DFT results

YFe3Si2 (P63/mmc) by r2SCAN => gain of a spin spiral over the lowest collinear order 0.0 meV per magnetic atom, twist of the spin spiral 0 ° per nm, angle from collinear of the spiral's nearest spins that turn 0.00 °
BiPtTiO₆ (No. 5) by r²SCAN+rVV10 => theoretical least direct gap 0.98 eV
V₂(CN₂)N₂ (111) (No. 36) by r2SCAN => surface energy 0.72 J/m2
Ca₃Fe₄Cu₂As₆ (No. 12) by r2SCAN => largest atomic moment 2.88 μB, magnetisation 0.00 T, size of the spin polarisation at Fermi level 0.00 %, lead of parallel spins over the best other order -98.3 meV per magnetic atom
MgTa (No. 67) by r2SCAN => density 8.67 g/cm³, energy above competing phases 56 meV/atom, cohesive energy 4.78 eV/atom, states at Fermi level 0.81 per eV per atom
Mg₁₂Co₃Ru₅ (No. 146) by r2SCAN => formation energy -0.03 eV/atom
Co4PdS5 (I-4) by r2SCAN => formation energy -0.40 eV/atom
CsTl₃In₄Se₆ (No. 12) by HSE06+D3 => theoretical least direct gap 0.67 eV, theoretical band gap with spin-orbit coupling 0.60 eV, density 6.47 g/cm³, energy above competing phases 19 meV/atom
LiBiO3 (R-3) by AFQMC on cohesion (against r²SCAN) => correction by AFQMC to the cohesive energy -0.02 eV per atom
Fe₄In₄Th₈As₃PO₂₀ (No. 99) by r2SCAN => shear modulus 49 GPa, Young's modulus 132 GPa
silicon monoselenide (SiSe) (No. 12) by r²SCAN+rVV10 => formation energy -0.28 eV/atom
hexagonal beryllium nitride by r²SCAN+rVV10 => volume 6.8 Å³/atom; vs lab value: Be3N2 (Ia-3): volume = 6.75 Å³/atom (diffraction)
Cd₁₇Br₃₂ (No. 148) by r²SCAN+rVV10 => formation energy -0.88 eV/atom
Y₂Mn₃Ni (10-11) (No. 166) by r2SCAN => surface energy 1.46 J/m2
In5Al7O18 (P-31m) by HSE06 => Young's modulus in HSE06 272 GPa, shear modulus in HSE06 105 GPa, bulk modulus 213 GPa
AlO(NO₃) (No. 62) by an optimally tuned hybrid => theoretical band gap 7.12 eV